{"compound": "RbLaZr2O6", "space_group": "Amm2, No. 38", "system": "+2.4% biaxial strain in (001), no Poisson relaxation", "method": "PBE", "strain energy [meV per atom]": 16.54, "direction-averaged in-plane stress σip (positive for tension) [GPa]": 7.420}
{"compound": "ordered CsCl0.5Br0.5", "space_group": "R-3m, No. 166", "method": "PBE", "elastic constant C33 [GPa]": 16.17, "elastic constant C44 [GPa]": 8.40, "polycrystalline Poisson's ratio ν (Hill average)": 0.273, "vL (polycrystal) [km s⁻¹]": 2.391, "S-wave velocity of the polycrystalline material [km s⁻¹]": 1.336, "θD^el [K]": 121.7}
{"compound": "Ho2Mn15Ir2", "space_group": "R-3m", "method": "PBE", "a-axis lattice constant [Å]": 8.724, "unit-cell parameter c [Å]": 11.77}
{"compound": "Ga2AlP3", "space_group": "P3m1, No. 156", "method": "PBE+D3(BJ)", "effective mass of electrons [m₀]": 0.38}
{"compound": "Sr2TiNbO6", "space_group": "P4/mmm, No. 123", "system": "-3% isotropic strain within the (001) plane", "method": "WC", "density of states within about 0.2 eV of the Fermi energy [states/eV per atom]": 0.197}
{"compound": "K2MnPI", "space_group": "Ima2, No. 46", "system": "AFM, alternating (110) planes", "method": "PBE", "net magnetic moment μ [μB per atom]": 0.00}
{"compound": "ZnSiN2", "space_group": "P3m1, No. 156", "system": "+3.6% isotropic strain within the (0001) plane", "method": "PET-OMAD-S (machine-learned potential)", "mean atomic volume [Å³ per atom]": 11.1}
{"compound": "Cr3Hf2ZrN6", "space_group": "Amm2, No. 38", "method": "PET-OMat-S (machine-learned potential)", "remark": "without LO-TO splitting", "maximum zone-center phonon frequency (no LO-TO splitting) [cm⁻¹]": 691}
{"compound": "NbRu2Al", "space_group": "P4/mmm, No. 123", "system": "shear strain of +6.75% between the [110] and [001] directions", "method": "r2SCAN", "remark": "without LO-TO splitting", "maximum zone-center phonon frequency (no LO-TO splitting) [cm⁻¹]": 381}
{"compound": "ordered W0.75Mo0.25Si2", "space_group": "P2/m, No. 10", "system": "-2.4% isotropic strain within the (010) plane", "method": "PBEsol", "density of states within about 0.4 eV of the Fermi energy [states/eV per atom]": 0.102, "strain energy [meV per atom]": 30.59, "direction-averaged in-plane stress σip (positive for tension) [GPa]": -16.22}
{"compound": "rock-salt InN", "space_group": "Fm-3m, No. 225", "lab value": "InN (P63mc): Debye temperature = 660 K (298 K)", "method": "PBE", "vL (polycrystal) [km s⁻¹]": 5.896, "S-wave velocity of the polycrystalline material [km s⁻¹]": 3.390, "θD^el [K]": 477.1}
{"compound": "AlSb", "space_group": "F-43m", "lab value": "highest zone-centre phonon = 319 cm⁻¹ (infrared reststrahlen reflectivity)", "method": "SCAN", "remark": "without LO-TO splitting", "maximum zone-center phonon frequency (no LO-TO splitting) [cm⁻¹]": 321}